Simulation summary

With r2SCANh, we obtain for NZP-type RbTi2(PO4)3 a volume of 13.1 Å³/atom. Experiment gives it a volume of 12.97 Å³/atom (295 K, diffraction). With r2SCANh, we obtain for scheelite-type europium(II) tungstate a volume of 14.4 Å³/atom. With HSEsol, we obtain for tetragonal barium dicarbide a volume of 22.3 Å³/atom. Calculations on orthorhombic TlTiO(PO4) (thallium titanyl phosphate) in Pna21 with BLYP yield a volume of 14.8 Å³/atom. Experimentally, it has a volume of 13.72 Å³/atom (293 K, diffraction). With r2SCAN+D4, we obtain for AsI3 in R-3 a volume of 39.7 Å³/atom. Experimentally, AsI3 (R-3) has a volume of 40.19 Å³/atom (diffraction). With AM05, we obtain for Ca3Fe2Si3O12 in Ia-3d a volume of 11.0 Å³/atom. Measurements on it find a volume of 10.94 Å³/atom (100 K, diffraction). With BLYP, we obtain for rock-salt thorium monosulphide a volume of 24.7 Å³/atom. Experiment gives it a volume of 22.80 Å³/atom (diffraction). With revTPSS, we obtain for tetragonal BiCuOSe (bismuth copper selenium oxide) in P4/nmm a volume of 17.0 Å³/atom. Calculations on trigonal Ce2O3 (cerous oxide) in P-3m1 with AM05 yield a volume of 14.8 Å³/atom. In the lab, Ce2O3 (P321) shows a volume of 15.80 Å³/atom (diffraction). With vdW-DF3-opt2, we obtain for orthorhombic perovskite lanthanum gallium oxide a volume of 11.9 Å³/atom. Measurements on it find a volume of 11.78 Å³/atom (diffraction). Calculations on zinc-blende gallium mononitride with SCAN yield a volume of 11.4 Å³/atom. In experiments on GaN (P63mc), the volume is 11.52 Å³/atom (diffraction). Calculations on α-SnS in Pnma with r2SCAN+rVV10 yield a volume of 24.6 Å³/atom. In the lab, it shows a volume of 24.19 Å³/atom (diffraction).